First-principles data

NbTaMo₂O₈ (Cmm2, orthorhombic), -1.5% biaxial strain in the (001) plane / DFT (LDA) / maximum distance from O to its first-shell neighbors: 2.079 Å / strain along the (001) plane normal: 2.408 %
tellurium (Te) (Pbam, orthorhombic), at 4 GPa / AM05 (remark: doubtful: differences from other cells or methods may come from unequal k-meshes, smearings or other settings) / density of electronic states g(E) within roughly 0.4 eV on either side of the Fermi level: 0.550 states/eV per atom / enthalpy difference with respect to the Pm3̄m structure: 3.44 meV atom⁻¹
Nb₅S₈, sheet / DFT-r2SCAN / calculated Eg: 0.0 eV
VTe2, sheet, +0.75% uniaxial strain in its plane, at right angles to a shortest lattice vector / DFT-PBE / mean nearest-neighbour (NN) spacing: 2.708 Å / distance between the outermost atomic planes: 3.456 Å / min. Te–1NN distance: 2.708 Å / maximum distance from Te to its first-shell neighbors: 2.714 Å / in-plane strain perpendicular to the loading direction: -0.160 %
Ga5P3AsSb (Cm) / DFT-r2SCAN / enthalpy of formation: -0.4 eV/atom
monoclinic tungsten trioxide (P2₁/c, monoclinic) / DFT-PBEsol / calculated Eg: 1.3 eV; vs expt.: band gap = 2.6 eV (n-type)
Ni₂Mo₂W (C2/m, monoclinic), -2% uniaxial strain along [100] / DFT-PBE / maximum distance from Mo to its first-shell neighbors: 3.094 Å / average transverse strain: 0.612 %
Ag₂Ni₆LiF₁₈ (P321, trigonal) / PBE+U / calculated lowest unoccupied minus highest occupied band energy on the Brillouin-zone sampling grid (can exceed the band gap, 0 if smaller than 0.1 eV): 0.00 eV
tin dioxide (SnO₂) (I4̄2d, tetragonal) / DFT-PBE / atomic volume: 23 Å³/atom; vs expt.: SnO2 (P42/mnm): volume = 11.91 Å³/atom (diffraction)
TiHfSr₂O₆ (P4/mmm, tetragonal), +1% uniaxial strain along [100] / PET-OMat-S (machine-learned potential) / atomic volume: 13 Å³/atom
AlInO₃ (R32, rhombohedral), +2% biaxial strain in the (10-10) plane / DFT-PBEsol / c-axis lattice parameter: 13.87 Å / density: 5.837 g/cm³ / mean nearest-neighbour (NN) spacing: 1.974 Å / min. In–1NN distance: 2.075 Å / maximum distance from In to its first-shell neighbors: 2.329 Å / strain along the (101̄0) plane normal: -1.575 %
Hf2IrNi (P4/mmm) / DFT (LDA) / density of electronic states g(E) within roughly 0.2 eV on either side of the Fermi level: 0.814 states/eV per atom / mean Fermi speed: 3.603 10⁵ m/s
rhombohedral double perovskite BiBa₂SbO₆, +0.8% biaxial strain in the (10-10) plane / DFT-PBEsol / strain energy: -0.135 meV atom⁻¹ / direction-averaged in-plane stress σip (positive for tension): 0.631 GPa
CoTiGe (P6̄2m, hexagonal), +1.5% biaxial strain in the (0001) plane, other dimensions held / DFT-PBEsol / net spin moment: 0.0 μ_B/atom
ScSbSe2Te, sheet / DFT-PBE / electron band mass: 0.17 m_0
GaIn₆P₅As₂ (I4mm, tetragonal), +1.6% biaxial strain in the (001) plane / DFT-r2SCAN / strain energy: 3.353 meV atom⁻¹ / direction-averaged in-plane stress σip (positive for tension): 1.676 GPa